r²SCAN gives Cu2SnSTeSe (No. 4) a density of 5.624 g/cm³, a mean distance to the nearest neighbour of 2.392 Å, a lattice constant a of 6.989 Å, a lattice constant b of 6.703 Å, a lattice constant c of 7.012 Å and a β of the conventional cell of 119.4 °.

In experiments on Cu2CoGeSe4 (I-42m), the density is 5.55 g/cm³ (tetragonal, experimental density). PBEsol predicts that stannite-type Cu2CoGeSe4 has a density of 5.806 g/cm³, a mean distance to the nearest neighbour of 2.344 Å, a lattice constant a of 5.473 Å, a lattice constant c of 10.97 Å and a mean distance from the Ge site to its 4 nearest neighbours of 2.457 Å.

r²SCAN predicts that Ca2LuWO6 (No. 12) has a density of 6.943 g/cm³, a mean distance to the nearest neighbour of 2.062 Å, a lattice constant a of 9.643 Å, a lattice constant b of 5.710 Å, a lattice constant c of 5.647 Å and a β of the conventional cell of 124.6 °.

r²SCAN gives lanthanum arsenate (No. 141) a density of 5.130 g/cm³, a mean distance to the nearest neighbour of 1.820 Å, a lattice constant a of 7.401 Å, a lattice constant c of 6.567 Å and a mean distance from the La site to its 8 nearest neighbours of 2.514 Å.

r²SCAN gives La2SH4 (R-3m) a density of 5.063 g/cm³, a mean distance to the nearest neighbour of 2.454 Å, a lattice constant a of 4.016 Å, a lattice constant c of 22.11 Å and a mean distance from the La site to its 7 nearest neighbours of 2.439 Å.

r²SCAN predicts that MgCdZn3Se5 (No. 160) has a density of 4.916 g/cm³, a mean distance to the nearest neighbour of 2.491 Å, a lattice constant a of 4.099 Å, a lattice constant c of 50.67 Å and a mean distance from the Se site to its 4 nearest neighbours of 2.520 Å.

r²SCAN predicts that ZnPt2In (Pmm2) has a density of 14.76 g/cm³, a mean distance to the nearest neighbour of 2.737 Å, a lattice constant a of 2.899 Å, a lattice constant b of 4.634 Å, a lattice constant c of 4.776 Å and a mean distance from the Zn site to its 12 nearest neighbours of 2.845 Å.

r2SCAN+rVV10 gives ZrMoSe2Te2 (No. 156) a density of 6.606 g/cm³, a mean distance to the nearest neighbour of 2.682 Å, a lattice constant a of 3.661 Å, a lattice constant c of 13.00 Å and a mean distance from the Mo site to its 6 nearest neighbours of 2.671 Å.

r2SCAN+rVV10 predicts that ZrSnSe3Te (No. 156) has a density of 5.772 g/cm³, a mean distance to the nearest neighbour of 2.747 Å, a lattice constant a of 3.867 Å, a lattice constant c of 12.76 Å and a mean distance from the Sn site to its 6 nearest neighbours of 2.812 Å.

r²SCAN gives CaMgAgAu (Cm) a density of 6.840 g/cm³, a mean distance to the nearest neighbour of 2.838 Å, a mean distance from Au to its 10 nearest neighbours of 2.996 Å and a mean distance from Ag to its 10 nearest neighbours of 3.015 Å.

HSE06 predicts that Cu4Zn2Si2SeS7 (No. 6) has a density of 4.132 g/cm³, a mean distance to the nearest neighbour of 2.216 Å, a lattice constant a of 6.191 Å, a lattice constant b of 7.384 Å, a lattice constant c of 6.544 Å and a β of the conventional cell of 90.28 °.

r²SCAN gives Y2Cu3In (No. 8) a density of 6.865 g/cm³, a mean distance to the nearest neighbour of 2.647 Å, a lattice constant a of 9.746 Å, a lattice constant b of 4.379 Å, a lattice constant c of 6.976 Å and a β of the conventional cell of 128.3 °.

r²SCAN gives La2AgPt5Al4 (No. 65) a density of 11.00 g/cm³, a mean distance to the nearest neighbour of 2.678 Å, a lattice constant a of 5.605 Å, a lattice constant b of 9.890 Å, a lattice constant c of 7.998 Å and a mean distance from Ag to its 8 nearest neighbours of 2.744 Å.

r²SCAN predicts that Hf3ScN (Cmcm) has a density of 10.69 g/cm³, a mean distance to the nearest neighbour of 2.369 Å, a lattice constant a of 3.178 Å, a lattice constant b of 12.10 Å, a lattice constant c of 9.604 Å and a mean distance from Sc to its 11 nearest neighbours of 3.161 Å.

r²SCAN predicts that ZnAu (No. 166) (superlattice period 2 + 2) has a density of 13.54 g/cm³, a mean distance to the nearest neighbour of 2.664 Å, a lattice constant a of 2.923 Å, a lattice constant c of 26.09 Å, a mean distance from Au to its 12 nearest neighbours of 2.883 Å and a mean distance from Zn to its 12 nearest neighbours of 2.794 Å.

r²SCAN predicts that Au2ZnGeTe4 (No. 82) has a density of 7.234 g/cm³, a mean distance to the nearest neighbour of 2.670 Å, a lattice constant a of 6.247 Å, a lattice constant c of 12.26 Å and a mean distance from the Au site to its 4 nearest neighbours of 2.727 Å.

PBEsol gives PrCu2B2 (Fmmm) a density of 7.951 g/cm³, a mean distance to the nearest neighbour of 2.152 Å and a mean distance from Cu to its 4 nearest neighbours of 2.277 Å.

r²SCAN gives Mg5CdTe6 (No. 157) a density of 4.062 g/cm³, a mean distance to the nearest neighbour of 2.801 Å, a lattice constant a of 7.940 Å, a lattice constant c of 7.484 Å and a mean distance from Mg to its 4 nearest neighbours of 2.800 Å.

In the lab, Cs2AgSbBr6 (Fm-3m) shows a = 11.158 Å (single crystal, single-crystal X-ray diffraction). HSE06 predicts that double perovskite Cs2AgSbBr6 (Fm-3m) has a density of 4.473 g/cm³, a mean distance to the nearest neighbour of 3.044 Å, a lattice constant a of 11.31 Å and a mean distance from the Sb site to its 6 nearest neighbours of 2.798 Å.

HSE06 gives Cs2KOBr (No. 123) a density of 3.705 g/cm³, a mean distance to the nearest neighbour of 3.001 Å, a lattice constant a of 5.875 Å, a lattice constant c of 5.205 Å and a mean distance from the Br site to its 12 nearest neighbours of 4.001 Å.

r²SCAN predicts that CsNaCdS2 (No. 119) has a density of 3.924 g/cm³, a mean distance to the nearest neighbour of 2.874 Å, a lattice constant a of 4.429 Å, a lattice constant c of 14.35 Å and a mean distance from the Cd site to its 4 nearest neighbours of 2.644 Å.

Experiment gives unstrained W (cubic, Im-3m) a density of 19.3 g/cm³. r²SCAN predicts that tungsten (+2.25% uniaxial deformation along [110]) has a density of 19.02 g/cm³, a mean distance to the nearest neighbour of 2.726 Å, a shortest distance from W to its first shell of neighbours of 2.726 Å, a longest distance from W to its first shell of neighbours of 2.780 Å and a mean transverse strain of -0.649 %.

r²SCAN predicts that GaY2BP4 (No. 6) has a density of 4.080 g/cm³, a mean distance to the nearest neighbour of 2.255 Å, a lattice constant a of 4.275 Å, a lattice constant b of 3.907 Å, a lattice constant c of 9.314 Å and a β of the conventional cell of 90.40 °.

r²SCAN gives NiCoO2 (R-3m) a density of 6.598 g/cm³, a mean distance to the nearest neighbour of 1.829 Å, a lattice constant a of 2.790 Å, a lattice constant c of 16.75 Å and a mean distance from the Ni site to its 2 nearest neighbours of 1.810 Å.

r²SCAN predicts that Cu2In2STeSe2 (No. 5) has a density of 5.602 g/cm³, a mean distance to the nearest neighbour of 2.418 Å, a lattice constant a of 13.09 Å, a lattice constant b of 5.848 Å, a lattice constant c of 5.831 Å and a β of the conventional cell of 116.4 °.

r²SCAN predicts that Y2AuCu3 (No. 99) has a density of 8.506 g/cm³, a mean distance to the nearest neighbour of 2.806 Å, a lattice constant a of 3.544 Å, a lattice constant c of 8.791 Å and a mean distance from the Au site to its 14 nearest neighbours of 3.108 Å.

r²SCAN predicts that K2SnBrI3 (No. 71) has a density of 3.424 g/cm³, a mean distance to the nearest neighbour of 3.146 Å, a lattice constant a of 5.748 Å, a lattice constant b of 6.114 Å, a lattice constant c of 18.15 Å and a mean distance from the K site to its 9 nearest neighbours of 3.988 Å.

In experiments on AgInSe2 (chalcopyrite, I-42d), the density is 5.81 g/cm³ (X-ray). PBEsol gives silver indium diselenide (No. 156) a density of 5.735 g/cm³, a mean distance to the nearest neighbour of 2.578 Å, a lattice constant a of 4.287 Å, a lattice constant c of 6.924 Å and a shortest distance from Ag to another atom of 2.542 Å.

r²SCAN predicts that LaPdIn2Si (No. 44) has a density of 7.522 g/cm³, a mean distance to the nearest neighbour of 2.739 Å, a lattice constant a of 4.296 Å, a lattice constant b of 4.450 Å, a lattice constant c of 11.62 Å and a mean distance from the In site to its first shell of neighbours of 2.745 Å.

r²SCAN gives Ca3Cu2 (No. 164) a density of 3.080 g/cm³, a mean distance to the nearest neighbour of 2.987 Å, a lattice constant a of 5.017 Å, a lattice constant c of 6.118 Å and a mean distance from the Cu site to its 11 nearest neighbours of 3.171 Å.

HSE06 gives Ga2PSb (No. 8) a density of 4.982 g/cm³, a mean distance to the nearest neighbour of 2.441 Å, a lattice constant a of 15.26 Å, a lattice constant b of 4.086 Å, a lattice constant c of 9.739 Å and a β of the conventional cell of 105.8 °.

r²SCAN gives PbCdSnSe3 (No. 156) a density of 7.044 g/cm³, a mean distance to the nearest neighbour of 2.948 Å, a lattice constant a of 4.224 Å, a lattice constant c of 10.30 Å and a mean distance from the Se site to its 6 nearest neighbours of 2.985 Å.